Calculated properties

[rev-vdW-DF2] Bi4S2TeSeCl4 (Cm): energy of formation = -0.7 eV/atom
[PBEsol] Sc2CoAlO6 (R3): energy of formation = -2.8 eV/atom
[PET-OMat-S (machine-learned potential)] YMnFeSi2 (#22), F222 atomic arrangement: energy of formation = -0.7 eV/atom
[AM05] lanthanum diantimonide (#129) (remark: doubtful: it includes the strain energy of another functional's geometry): energy of formation = -0.8 eV/atom; vs experiment: LaSb2 (Cmce): formation enthalpy -276 kJ/mol (300 K, direct-reaction isoperibol calorimetry)
[MACE-MPA-0 (machine-learned potential)] NbPt3Se6Te2 (#156) (remark: doubtful: it includes the strain energy of another functional's geometry): energy of formation = -0.4 eV/atom
[HSE06] KMgSbBr2Cl4 (#5): energy of formation = -1.5 eV/atom
[r2SCAN] Ni2GaS3 (Cm), Cm order: energy of formation = -0.6 eV/atom
[HSE06] Mo5Ag3 (#35) (remark: doubtful: it includes the strain energy of another functional's geometry): energy of formation = 0.3 eV/atom
[HSE06] Ba2SrZr2TiO9 (#164): energy of formation = -3.4 eV/atom
[vdW-DF-cx] MgZn5S4Te2 (#146): energy of formation = -0.8 eV/atom
[LDA] Ag5Cu (#123) (remark: doubtful: it includes the strain energy of another functional's geometry): energy of formation = 0.0 eV/atom
[optPBE-vdW] FeAu2Ag6 (#12) (remark: doubtful: it includes the strain energy of another functional's geometry): energy of formation = 0.1 eV/atom
[RPA@r2SCAN] BiSO (#139): energy of formation = -0.9 eV/atom
[LDA] Mn5Ga (#65) (remark: doubtful: it includes the strain energy of another functional's geometry): energy of formation = 0.0 eV/atom
[BEEF-vdW] MnRhO4 (#4) (remark: doubtful: it includes the strain energy of another functional's geometry): energy of formation = -1.1 eV/atom
[PBEsol] Sc2Hf2CoIrCu2 (#115): energy of formation = -0.5 eV/atom
[PET-OMat-S (machine-learned potential)] Cu2CdSiS4 (#39): energy of formation = -0.4 eV/atom
[PBEsol] Ni2PtMn (#47): energy of formation = -0.1 eV/atom
[LDA] WCuAl (#74): energy of formation = -0.1 eV/atom
[GAM] Ni7Sn (#187) (remark: doubtful): energy of formation = -0.1 eV/atom
[r2SCAN] InAlB2P4 (#156): energy of formation = -0.1 eV/atom
[rev-vdW-DF2] RuTeCl (#2), ordered P-1 structure with 54% unlike-atom pairs: energy of formation = -0.3 eV/atom
[rev-vdW-DF2] W4SeTe7 (Pm): energy of formation = -0.1 eV/atom
[LDA] half-Heusler TiCoAs: energy of formation = -1.0 eV/atom